First-principles data

[HSE06@PBE] GaAl2As2Sb (Cm): calculated smallest direct gap = 1.351 eV
[mBJ] TaNb2VO10 (P-4), -2.4% biaxial strain in the (001) plane: calculated smallest direct gap = 3.053 eV
[HSE06@PBE] magnesium tin oxide MgSnO2 (P4/nmm): calculated smallest direct gap = 2.782 eV
[r2SCAN] strontium hafnium tin oxide Sr2HfSnO6 (Fm-3m), at 6 gigapascals: calculated smallest direct gap = 5.217 eV
[revPBE+D3] PbCd2ZnSe4 (P3m1), at 6 GPa: calculated smallest direct gap = 1.354 eV
[PBE+D3(BJ)] ordered W0.5Mo0.5Se1.25Te0.75 (P3m1): calculated smallest direct gap = 1.025 eV
[PBE] alpha-BaSnP2O8: calculated smallest direct gap = 3.899 eV; vs experiment: optical gap 3.65 eV (UV absorption edge, UV-Vis absorption)
[PBEsol] potassium arsenite (Pbcm), +2% biaxial strain parallel to (100): calculated smallest direct gap = 3.847 eV
[GLLB-SC] copper cadmium tin oxide Cu2CdSnO4 (C2/m): calculated smallest direct gap = 1.585 eV
[GFN1-xTB (tight binding)] B2NP (R3m), +2.4% uniaxial strain along [0001], other dimensions held: calculated smallest direct gap = 1.150 eV
[r2SCAN] scandium aluminum nitride Sc2AlN3 (Immm): calculated smallest direct gap = 2.039 eV
[vdW-DF-C09] monoclinic silver carbonate, +1.5% biaxial strain parallel to (100): calculated smallest direct gap = 1.202 eV
[GW (G0W0 from PBE)] CdI2-type hafnium diselenide, -0.8% strain applied along the [11-20] axis: calculated smallest direct gap = 1.968 eV; vs experiment: unstrained HfSe2 (1T, P-3m1): smallest direct gap 2.02 eV (reflectivity)
[optB88-vdW] ordered W0.75Mo0.25S1.5Te0.5 (Pm), +1.5% biaxial strain parallel to (001): calculated smallest direct gap = 1.284 eV
[PBE0] tantalum vanadium oxide TaVO5 (Cmcm), at 2 gigapascals: calculated smallest direct gap = 3.252 eV
[LDA] ordered Na0.5Li0.5TaO3 (Cmmm): calculated smallest direct gap = 2.724 eV